SiH₃SiH* on Si-terminated CoSi₂(111)
functional: r2SCAN+rVV10//rev-vdW-DF2
remark: the same calculation in rev-vdW-DF2 missed its lab check
formation energy (against SiH4(g) and H2(g)): -1.07 eV

Si_3≡Si• defect near the interface of the Al₂O₃/SiO₂/Si(001) stack, 0.5 Å into the Si from interface 1, the upper (001) face of Si against SiO2, Fermi level at the VBM of Si, against H2 molecules
functional: DFT (r2SCAN)
remark: one site in one model; not checked against measurements
formation energy from the H-passivated site (charge 0): 1.13 eV
formation energy from the H-passivated site (charge -1): 1.68 eV

PdAl (space group P213), (210) surface, outer planes as cut: Al/Pd/AlPd/AlPd at depths of 0.0/0.1/0.3/1.8 Å
functional: RPBE//rev-vdW-DF2
remark: not checked against measurements
surface energy: 1.93 J/m2

cubic Dy₂O₃, Mg_Dy center, on the 8a site with 6 O neighbours at a mean 2.28 Å, with the pure elements as reservoirs
functional: hybrid DFT (HSE06)
remark: the guest's 4f shell is frozen; not checked against measurements
formation energy with Fermi level in mid gap: 3.72 eV
most stable charge with Fermi level in mid gap: -1 e
formation energy with Fermi level at valence band top (charge +3): 3.91 eV
formation energy with Fermi level at valence band top (charge +2): 4.22 eV
formation energy with Fermi level at valence band top (charge +1): 4.62 eV
formation energy with Fermi level at valence band top (charge -1): 6.45 eV

bare (0001) face of ruthenium, reaction CHO2* + H2 → HCOOH + H* at a full inhibitor layer of HCOOH (bound by HCOOH → CHO2* + ½ H2; 7.6 per nm²), 1.57 nm² cell, gas at 10 Pa
functional: transition-state theory on r2SCAN+rVV10
remark: this method missed its lab check on layers' densities and losses
Arrhenius activation energy of the reaction from the adsorbed state (250 °C): 0.87 eV
log10 of the prefactor of the reaction from the adsorbed state in s⁻¹ (250 °C): 12.6
log10 of the rate constant of the reaction from the adsorbed state in s⁻¹ (250 °C): 4.1
log10 of the reverse rate constant in s⁻¹ (250 °C): 12.6
Arrhenius activation energy of desorption of the gaseous product (250 °C): 0.46 eV
log10 of the prefactor of desorption of the gaseous product in s⁻¹ (250 °C): 17.4

2H-MoTe2 (space group P63/mmc), W on Mo's site
functional: DD-RSH-CAM
remark: a further charge may be stable
only stable charge: 0.00 e

gaseous InFI⁺, cation of: fluoroiodoindium
functional: ωB97M-V//ωB97X-D3(BJ)
ground-state spin multiplicity: 1

Er-substituted wurtzite GaN (33.3% cation-site substitution), stress-free, one quasi-random Ga32Er16N48 cell, single domain
functional: DFT (LDA)
remark: not checked against measurements
elastic constant C11: 248 GPa
elastic constant C12: 135 GPa
elastic constant C13: 124 GPa
elastic constant C33: 220 GPa
elastic constant C44: 64 GPa

Si(100)-p(2×2) (bare surface, buckled dimers), reaction SiH3Cl → SiH3* + Cl*, 1.18 nm² cell
functional: r2SCAN+rVV10
remark: not checked against measurements
reaction energy (from the separated reactants to the adsorbed products): -2.34 eV

amorphous InGaZnO₄ generated with a cooling rate of 3 K/ps, metal atom (of those within 4 Å) whose 1s level changes most at an O vacancy (charge +2)
functional: DFT (r2SCAN)
remark: such values missed their lab check; a learned potential made the glass; some sites include a lasting rearrangement of the glass
size of the quadrupole coupling C_Q of ⁶⁷Zn (mean over 11 sites where that is Zn): 38.1 MHz
size of the quadrupole coupling C_Q of ⁶⁷Zn (lowest of 11 sites where that is Zn): 19.8 MHz
size of the quadrupole coupling C_Q of ⁶⁷Zn (highest of 11 sites where that is Zn): 54.8 MHz
scatter (1σ) of the size of the quadrupole coupling C_Q of ⁶⁷Zn (over 11 sites where that is Zn): 12.6 MHz
size of the quadrupole coupling C_Q of ⁶⁷Zn (mean over the 4 sites where it's bonded to 3 O): 52.0 MHz
size of the quadrupole coupling C_Q of ⁶⁷Zn (mean over the 7 sites where it's bonded to 4 O): 30.1 MHz

amorphous oxide of In and Ga in the atomic ratio 1:2, In atom (bonded to 5 O; 2.67 Å from the defect) at an O vacancy holding one H (charge -1; as H on metal; the missing O was bonded to 2 In and 2 Ga; nearest metals Ga at 1.9 Å, Ga at 2.4 Å, In at 2.5 Å, In at 2.6 Å and In at 2.7 Å)
functional: LAK on r2SCAN geometries
remark: such values missed their lab check, which had only other elements; a learned potential made the glass; metals trap two of the electrons, and in HSE06 such forms are almost never as stable as charge +1
quadrupole coupling C_Q of ¹¹⁵In: 468 MHz

monoclinic β polymorph of Ga₂O₃ (C2/m) with Ga-site Nb doping (site fraction 4.17%, dopant density 1.6×10²¹/cm³), periodic array of neutral dopants, site beside 6 O, at the undoped r2SCAN lattice, site symmetry m, no spin-orbit coupling
functional: LAK on r2SCAN geometries
remark: the same calculation in HSE06 missed its lab check; dopant states pin the Fermi level, so the carrier count is an estimate
computed change in the band gap on doping (between the host-like band edges): 0.189 eV

TiSi₂ (space group Fddd, orthorhombic), interstitial sulfur (Sᵢ) diffusion, at rest S takes a site of Si and pushes that atom out, with a the shortest axis and c the longest, in the fastest direction, along [001], under 1 bar each of H2S and H2, as if the solution stayed dilute and no compound formed
functional: RPBE + harmonic transition-state theory on rescaled r2SCAN geometries and vibrations
remark: not checked against measurements
log10 of the permeability in atoms/(m s) (100 °C): -32.1
log10 of the permeability in atoms/(m s) (400 °C): -8.9
log10 of the permeability in atoms/(m s) (800 °C): 2.0

SrGeO3 (space group Pm-3m)
functional: DD-PBE0 on r2SCAN+rVV10 geometries
remark: its symmetry isn't settled
computed band gap: 2.38 eV
observed: band gap 2.8 eV (cubic perovskite)

c-BN, Si_N center, charge +2, 3 unpaired electrons, no free-carrier scattering, 1e20 defects/cm³
functional: PBEsol (partly with r2SCAN force constants) + T-matrix and Boltzmann transport
remark: the same calculation in r2SCAN missed its lab check on dopants that give free carriers; the defect's scattering is probably a little low; leaves out scattering by the defect's spin or reorientation; from a small supercell, whose images affect the defect strongly
mean phonon-defect scattering rate from the force-constant change alone (3 THz): 0.12 ns⁻¹
mean phonon-defect scattering rate from the force-constant change alone (4 THz): 0.39 ns⁻¹
mean phonon-defect scattering rate from the force-constant change alone (6 THz): 2.1 ns⁻¹
mean phonon-defect scattering rate from the force-constant change alone (8 THz): 7.5 ns⁻¹
mean phonon-defect scattering rate from the force-constant change alone (12 THz): 170 ns⁻¹
mean phonon-defect scattering rate from the force-constant change alone (16 THz): 150 ns⁻¹

gaseous SiMe(OSiH3), name: methyl(siloxo)silicon
functional: ωB97M-V without VV10//ωB97X-D3(BJ)
dipole moment: 0.52 D

rutile-type TiO₂ with 1 substitutional Mg on the Ti sublattice and 1 vacancy on the O sublattice per 8-formula-unit cell, lowest arrangement found, (110) film at -2% biaxial strain, space group Cm, the ideal rutile cell's axes a ≤ b
functional: r2SCAN+rVV10
remark: not checked against measurements; for one orientation of the dopants; the cell is polar, so this may be a frozen ferroelectric's response; undoped rutile TiO2 comes out much too soft; includes local shifts around the defects
ionic polarization from formal charges: 15.2 μC/cm²

rock-salt ZrN, Hᵢ center, in the lowest form on its migration path
functional: DFT (r2SCAN)
remark: not checked against measurements
relaxation volume: 2.9 Å³

LuNiSn₄ (space group Cmmm, orthorhombic), r2SCAN structure, axes a < c < b
functional: r2SCAN + SOC
ballistic conductance per area (across the (111) plane): 0.407 ×10¹⁵ S/m²

antipolar orthorhombic (Pbca) Hf0.5Zr0.5O2 with Al on 6.25% of the cation sites and compensating vacancies on 1.56% of the O sites, stress-free, one quasi-random Hf15Zr15Al2O63 cell
functional: r2SCAN+rVV10
remark: not checked against measurements
shortest edge of the pseudocubic cell: 4.998 Å
middle edge of the pseudocubic cell: 5.059 Å
longest edge of the pseudocubic cell: 5.210 Å

bixbyite In₂O₃ (space group Ia3̄, cubic), C_O center, charge +2
functional: DFT (r2SCAN)
remark: such values missed their lab check, which had only other elements
initial-state In 3d binding-energy shift from the perfect crystal (one atom 1.9 Å from the defect's centre): 1.15 eV
initial-state In 3d binding-energy shift from the perfect crystal (one atom 2.2 Å from the defect's centre): 0.95 eV
initial-state In 3d binding-energy shift from the perfect crystal (one atom 2.6 Å from the defect's centre): 1.03 eV
initial-state In 3d binding-energy shift from the perfect crystal (one atom 3.2 Å from the defect's centre): 0.65 eV
initial-state In 3d binding-energy shift from the perfect crystal (one atom 3.5 Å from the defect's centre): 0.93 eV
initial-state In 3d binding-energy shift from the perfect crystal (one atom 3.6 Å from the defect's centre): 1.28 eV

hexagonal La2O3 (space group P-3m1), interstitial H next to interstitial O, in its lowest form at each charge
functional: DD-r2SCAN
remark: not checked against measurements
relaxation volume (charge +1, Fermi level at the valence band top): 20.1 Å³
relaxation volume (charge +1, Fermi level at the conduction band bottom): 20.6 Å³
slope of the formation energy with tensile biaxial strain in the (001) plane (charge +1, Fermi level at the valence band top): -156 meV/%
slope of the formation energy with tensile strain under uniaxial stress along [100] (charge +1, Fermi level at the valence band top, minimum over orientations): -49 meV/%
slope of the formation energy with tensile strain under uniaxial stress along [100] (charge +1, Fermi level at the valence band top, maximum over orientations): 4 meV/%

gaseous (CF3)2CO, name: hexafluoroacetone
functional: binary-encounter-Bethe (BEB) theory on Hartree-Fock orbitals with an ωB97M-V threshold
remark: not checked against measurements
total electron-impact ionization cross section at 100 eV: 10.3 Å²
total electron-impact ionization cross section at 200 eV: 9.78 Å²
total electron-impact ionization cross section at 500 eV: 6.64 Å²
total electron-impact ionization cross section at 1000 eV: 4.27 Å²

Pd₅HgSe (space group P4/mmm, tetragonal), r2SCAN structure
functional: r2SCAN + SOC + Boltzmann transport with a constant mean free path
remark: the same calculation in r2SCAN missed its lab check
apparent carrier density from the size of the mean Hall coefficient at 295 K: 1.79 ×10²² cm⁻³
Hall mobility at 295 K per nm of mean free path: 1.29 cm²/(V s)

free-standing (1̄11) slab of monoclinic (P21/c) Hf₀.₅Zr₀.₅O₂ with 6 cation layers, Hf and Zr in alternate planes, bare, doped with 2 Y for Hf and 1 O vacancy per 44 Å² cell, dopants in the middle layers
functional: r2SCAN+rVV10
remark: not checked against measurements
mean effective coordination number of Y: 6.4
mean bond length of Y: 2.268 Å
mean Bader charge of Y: 2.24 e
shortest distance from Y to Y: 3.56 Å
shortest distance from Y to O vacancy: 1.96 Å
mean change in the bond vectors far from the dopants: 0.06 Å

hydroxylated monoclinic HfO₂(1̄11) (2.3 terminal OH and 2.3 bridging OH per nm²) with adsorbed ZrCl₄, coverage 0.76 per nm², intact
functional: r2SCAN+rVV10
remark: not checked against measurements; at best metastable, as a reacted form is lower in r2SCAN+rVV10; a bond of the surface opens
adsorption energy (negative if bound): -3.03 eV

the reaction Ni(iPr-amd)2* → Ni(CH3CH(CH2)NC(CH3)NCH(CH3)CH3)(iPr-amd)* + H* on Al/Ni-terminated NiAl(110) precovered with 2.4 CH3 per nm², 1.64 nm² cell, iPr-amd: N,N'-diisopropylacetamidinate
functional: rev-vdW-DF2
remark: this method missed its lab check on clean surfaces' barriers
activation barrier from the adsorbed reactant: 1.13 eV

CH3CHO adsorbed on Ir(111)
functional: detailed balance with unit sticking on rev-vdW-DF2
remark: this method missed its lab check on binding energies
log10 of the desorption rate constant in s⁻¹ (200 °C): 9.1
log10 of the desorption rate constant in s⁻¹ (300 °C): 10.6
log10 of the desorption rate constant in s⁻¹ (400 °C): 11.7

interstitial H in amorphous In-Ga-Zn oxide (In:Ga:Zn = 2:1:3), 162-atom sample no. 1
functional: r2SCAN + transition-state theory
remark: a learned potential made the glass; not checked against measurements
ratio of the proton's diffusivity to the deuteron's (at 100 °C): 4.1
ratio of the proton's diffusivity to the deuteron's (at 200 °C): 2.5
ratio of the proton's diffusivity to the deuteron's (at 300 °C): 2.0
ratio of the proton's diffusivity to the deuteron's (at 400 °C): 1.7

α-quartz SiO2 (space group P3221), interstitial Cu, charge +2, spin 1/2, about C1 symmetry, nucleus: Cu with 4 O at 1.89 to 2.26 Å, part of the defect and with the most spin
functional: r2SCAN on HSE06 geometries
remark: transition-metal guests' couplings missed their lab check; the orbital term is left out, and may be large
axial ⁶³Cu hyperfine coupling b (A∥ = a + 2b): 264 MHz

beta-Si₃N₄, (Hᵢ–C_Si) defect complex, charge -3, C1 symmetry, local vibrational mode: the 3rd highest of 3 found about its light atoms, a bend or wag of H across its bond to C
functional: DFT (r2SCAN)
remark: further local modes may be missing
isotope shift of the harmonic wavenumber (¹³C in place of ¹²C at the defect's C): -3.3 cm-1
isotope shift of the harmonic wavenumber (¹⁵N in place of ¹⁴N at an N 1.53 Å from the defect's C): -2.8 cm-1

amorphous oxide of Ga and Zn in the atomic ratio 1:1, Ga atom (bonded to 4 O; 3.44 Å from the defect) at an O vacancy holding one H (charge -1; as H on metal; the missing O was bonded to 2 Ga and 2 Zn; nearest metals Zn at 1.9 Å, Ga at 2.1 Å, Ga at 2.1 Å, Zn at 2.2 Å and Zn at 3.2 Å)
functional: DFT (r2SCAN)
remark: not checked against measurements; a learned potential made the glass; metals trap two of the electrons, and in HSE06 such forms are almost never as stable as charge +1; without the cell's charged background, about 0.2 eV higher per unit of positive charge; with the core hole its sign may differ
initial-state Ga 1s binding-energy shift (relative to its element's mean in the defect-free film): 0.57 eV
initial-state Ga 1s binding-energy shift (relative to the same atom without the defect): 0.00 eV